Simulation summary

A 2D form of GaTe (gallium(II) telluride) was studied in PBEsol (remark: without LO-TO splitting), where its maximum zone-center phonon frequency (no LO-TO splitting) equals 283 1/cm.
Within MACE-MPA-0 (machine-learned potential), Mg6SeTe5 (space group Cmmm) (+2.4% biaxial strain in the (001) plane, other dimensions held) (remark: without LO-TO splitting) is found to have a maximum zone-center phonon frequency (no LO-TO splitting) of 169 1/cm.
A 2D form of ordered Zr0.5Ti0.5Te2 (-1.2% biaxial strain in its plane) was studied in PBEsol (remark: without LO-TO splitting), where its maximum zone-center phonon frequency (no LO-TO splitting) equals 250 1/cm.
Within AM05, AlPO4 (aluminum orthophosphate) (space group I-4) (+2.4% uniaxial strain along [110], other dimensions held) (remark: without LO-TO splitting) is found to have a maximum zone-center phonon frequency (no LO-TO splitting) of 1060 1/cm.
Within PBE, zinc-blende GaAs (space group F-43m) (-3% uniaxial strain along [001], other dimensions held) (remark: without LO-TO splitting) is found to have a maximum zone-center phonon frequency (no LO-TO splitting) of 267 1/cm. Measurements on unstrained GaAs (F-43m) find a highest zone-centre phonon of 268.2 cm⁻¹ (far-infrared ellipsometry).
Within PET-OMat-S (machine-learned potential), Zn2AsI (space group P-6m2) (at 0.5 GPa) (remark: without LO-TO splitting) is found to have a maximum zone-center phonon frequency (no LO-TO splitting) of 178 1/cm.
damiaoite (PtIn2) was studied in PBE (remark: without LO-TO splitting), where its maximum zone-center phonon frequency (no LO-TO splitting) equals 132 1/cm.
Hf3ZrCN3 (space group I4mm) was studied in MACE-MPA-0 (machine-learned potential) (remark: without LO-TO splitting), where its maximum zone-center phonon frequency (no LO-TO splitting) equals 580 1/cm.
Sr2ZrSnO6 (space group Fm-3m) was studied in MACE-MPA-0 (machine-learned potential) (remark: without LO-TO splitting), where its maximum zone-center phonon frequency (no LO-TO splitting) equals 777 1/cm.
Within MACE-MPA-0 (machine-learned potential), B1 hafnium mononitride (on the lattice of HfC) (remark: without LO-TO splitting) is found to have a maximum zone-center phonon frequency (no LO-TO splitting) of 340 1/cm.
Within PET-OMAD-S (machine-learned potential), ordered Zr0.5Ti0.5N (space group P4/mmm) (-1.6% biaxial strain in the (001) plane) (remark: without LO-TO splitting) is found to have a maximum zone-center phonon frequency (no LO-TO splitting) of 623 1/cm.
Within SevenNet-0 (machine-learned potential), Nb4BCTe2 (space group P-3m1) (remark: without LO-TO splitting) is found to have a maximum zone-center phonon frequency (no LO-TO splitting) of 450 1/cm.